Computed values

At the LAK level, MgBeZn4S6 in P3m1, #156 shows a hole mass (harmonic mean over directions) of 0.618 m_e.
At the B3LYP level, CsCdP in P6_3/mmc, #194 shows a theoretical smallest direct gap of 1.227 eV.
At the r2SCAN+D3(BJ) level, LuTaSe4 in P2/c, #13 (remark: doubtful) shows a mean electronic relative permittivity of 11.52 and a long-wavelength refractive index (mean over directions) of 3.395.
According to LDA+SOC, 3R-NbS2 (-1% equibiaxial strain in (0001)) has a density of states within about 0.2 eV of the Fermi level of 0.900 states/eV per atom and a mean Fermi velocity of 2.354 10⁵ m/s.
At the DFT-PBEsol level, Sc3In2AlN6 in P2/m, #10 shows a hole mass (harmonic mean over directions) of 0.281 m_e, a shear modulus (Hill average) of 134.6 GPa, a Young's modulus (Hill average) of 330.9 GPa, a Poisson's ratio (Hill average) of 0.229 and a longitudinal speed of sound in a polycrystal of 8.077 km/s.
According to PET-OMAD-S (machine-learned potential), LiScSe2 in P-3m1, #164 has a volume of 19.9 Å³ per atom.
According to Stillinger-Weber (force field), Hg4CdSeTe4 in R3m, #160 (shear strain of +2.4% between the [11-20] and [0001] directions) has a lowest optical phonon at the zone centre (negative if imaginary) of 23.28 cm⁻¹.
According to DFT (LDA), Li2In2TeSe3 in C2, #5 (remark: doubtful: it includes the strain energy of another functional's geometry) has an energy of formation of -0.77 eV per atom.
At the DFT-PBEsol level, TaPd2Al in P4/mmm, #123 (-1% equibiaxial strain in (001)) shows a lowest optical phonon at the zone centre (negative if imaginary) of 116.2 cm⁻¹.
According to r2SCANh, BeCd2Zn2Se5 in Imm2, #44 has a theoretical band gap of 2.19 eV.
According to hybrid DFT (HSE06), Ga4AlP2As3 in R3m, #160 has a theoretical smallest direct gap of 1.902 eV.
At the rVV10 level, PtSeS in P3m1, #156 shows a density of states within about 0.4 eV of the Fermi level of 0.219 states/eV per atom, a highest zone-centre vibration of the computed cell of 293.9 cm⁻¹ and an energy of mixing from PtS2 and PtSe2 in the P-3m1 structure of 10.65 meV/atom.
According to DFT (r2SCAN), Cd2Hg2Se3Te in P3m1, #156 has a lattice constant a of 4.429 Å, a lattice constant c of 14.48 Å, a density of 6.686 g/cm³ and a mean distance to the nearest neighbour of 2.686 Å.
According to DFT (r2SCAN), HgZn2SeTe2 in Imm2, #44 has a lowest optical phonon at the zone centre (negative if imaginary) of 26.93 cm⁻¹.
At the PET-OMAD-S (machine-learned potential) level, WSi in P4/nmm (remark: without LO-TO splitting) shows a top optical phonon of 373 cm⁻¹.
At the PBEsol+DMFT level, ZrMo4VN6 in R3, #146 shows a largest lasting moment of a d shell in the paramagnet of 0.294 μB, a largest instantaneous moment of a d shell of 1.750 μB and a mass enhancement of the quasiparticles of 1.193.
According to DFT-PBEsol, MgVRu2 in P4/mmm has a volume of 13.9 Å³ per atom.
According to DFT (r2SCAN), TiCrNiAl in F-43m, #216 (uniaxial strain ε = +2.4% along [001]) has a density of 5.475 g/cm³, a mean distance to the nearest neighbour of 2.635 Å, a shortest distance from Ni to its first shell of neighbours of 2.635 Å, a longest distance from Ni to its first shell of neighbours of 2.635 Å and a mean transverse strain of -0.931 %.
According to DFT (r2SCAN), LaThN2I in P21/m (at 1 GPa) has a lowest optical phonon at the zone centre (negative if imaginary) of 39.94 cm⁻¹.
At the optB88-vdW level, NaAgGa2Te4 in I-4 shows a hole mass (harmonic mean over directions) of 0.210 m_e.
According to TASK, fluorite CaF2 (uniaxial strain ε = -2% along [110]) has a theoretical smallest direct gap of 10.53 eV. Experimentally, unstrained CaF2 (Fm-3m) has a smallest direct gap of 12.1 eV (far-UV reflectance).
At the DFT-PBEsol level, SnAs3 in Pmm2, #25 shows an energy of formation of 0.00 eV per atom.
According to hybrid DFT (HSE06), ZrSn2Se6 in C2/m, #12 has a theoretical smallest direct gap of 1.006 eV.
At the DFT (r2SCAN) level, Si in P2_1/m, #11 shows a lattice constant a of 6.133 Å, a lattice constant b of 3.846 Å, a lattice constant c of 9.088 Å, a density of 2.252 g/cm³, a mean distance to the nearest neighbour of 2.334 Å and a β of the conventional cell of 105.0 °. When Si (phase not stated) is measured, the density is 2.33 g/cm³ (77 K).
At the DFT-PBEsol level, Ti3As4 in Pnma shows an energy of formation of -0.69 eV per atom.
At the PET-OMAD-S+D3(BJ) (machine-learned potential) level, ordered AlAs0.2Sb0.8 in Imm2, #44 shows a bulk modulus of 57 GPa.
At the DFT (r2SCAN) level, AlLuO3 in P-6m2 shows a lowest optical phonon at the zone centre (negative if imaginary) of 142.1 cm⁻¹, a mean electronic relative permittivity of 3.134, a long-wavelength refractive index (mean over directions) of 1.770 and a birefringence (extraordinary less ordinary index) of 0.194. Measurements on AlLuO3 (Pnma) find a refractive index of 1.94 (single crystal, at 365 nm, Ce-activated).
At the DFT (r2SCAN) level, PdNi2Ge4 in R-3m, #166 (+4.5% equibiaxial strain in (0001)) shows a lowest optical phonon at the zone centre (negative if imaginary) of 50.84 cm⁻¹.
According to DFT (r2SCAN), RbNaCdF6 in P312, #149 (shear strain of +3% between the [11-20] and [0001] directions) (remark: without LO-TO splitting) has a top optical phonon of 458 cm⁻¹.
According to DFT-PBEsol, CdSiF6 in R-3 (+2% biaxial strain in the (10-10) plane) (remark: without LO-TO splitting) has a top optical phonon of 687 cm⁻¹.
At the DFT-PBEsol level, ordered Ga0.625In0.375N in P3m1, #156 (remark: without LO-TO splitting) shows a top optical phonon of 706 cm⁻¹.
At the N12-SX level, PbGeO4 in Pnc2, #30 (at the lattice parameters of SnGeO4) shows a theoretical smallest direct gap of 2.718 eV.